Simulation summary

## Ru4Pd3 (space group R3), pressure: 10 GPa
PBE results
unit cell dimension a: 7.121 angstrom
lattice constant c: 6.616 angstrom
theoretical density: 12.41 g/cm3
mean nearest-neighbor separation: 2.630 angstrom
avg. NN distance at the Pd site (12 neighbors): 2.704 angstrom

## MgGaAlO4 (space group Imma)
PBEsol results
harmonic mean of the directional hole effective masses: 1.642 m₀

## NaMnO2 (space group P-1), uniaxially strained by +1% along [001]
vdW-DF results
largest local magnetic moment (spin contribution): 3.462 μ_B
measured: unstrained NaMnO2 (P-1): ordered moment = 2.92 μB (for Mn, neutron powder diffraction)

## Mg2MnZnO4 (space group P4mm)
SevenNet-l3i5 (machine-learned potential) results
remark: not the ground state
V/N: 10.2 Å^3/atom